First-principles data

crystal; space group; functional; ion-clamped dielectric constant; measured
zincospiroffite (O8Te3Zn2); -; PBE; 4.31; -
X2-O5SiY2; -; r2SCAN; 3.29; electronic permittivity 3.16 (greatest principal value, infrared generalized ellipsometry)
triclinic MoO4Zn; -; PBEsol; 3.81; -
Sr5Nb4O15; P-3c1; r2SCANh; 4.28; -
beta-Ga2O3; C2/m; r2SCAN0; 3.41; electronic permittivity 3.61
B3Ca4O10Pr; Cm; PBE; 3.21; -
scheelite O4SrW; -; r2SCANh; 3.24; -
Na2O4W; Fd-3m; PBE; 2.79; -
Mg4Nb2O9; P-3c1; revPBE; 4.02; -
YAG (Al5O12Y3); -; HSE06+D3; 3.30; electronic permittivity 3.5 (garnet)
baghdadite (Ca3O9Si2Zr); -; r2SCAN; 3.12; -
rock-salt SYb; -; HSE06+D3; 7.24; -